crystal; symmetry; system; observed; theory; calculated min. direct gap [eV]
BeInAlSe₄; I-4, tetragonal; -; -; r2SCAN; 2.076
polar orthorhombic HfO₂; Pca2₁, orthorhombic; -1.5% uniaxial strain parallel to [001]; unstrained HfO2 (monoclinic, P21/c): smallest direct gap 5.61 eV (powder, 300 K, diffuse reflectance); HSE06; 6.335
InAl2P2Bi; I-4m2; -; -; mTASK; 1.960
InAlN₂; Pmn2₁, orthorhombic; +1.6% uniaxial strain parallel to [010]; Al0.5In0.5N (alloy, wurtzite, P63mc): optical gap 2.56 eV (film, sputtered on sapphire, degenerate n-type 10^20-10^21 cm-3, Burstein-Moss shifted); optB86b-vdW; 1.016
SiGe; Cm; at 3 GPa; -; WC; 0.860
Sn₄SeTe₃; R-3m, rhombohedral; using the Pb₄SeTe₃ cell parameters; -; HSE06; 0.374
Ba₂Mg₂As₂O; P6₃/mmc, hexagonal; using the Ba₂Mg₂Sb₂O cell parameters; -; r²SCAN+D4; 1.423
K₂HOCl; P2₁/m, monoclinic; -1% uniaxial strain parallel to [001]; -; PBEsol; 3.861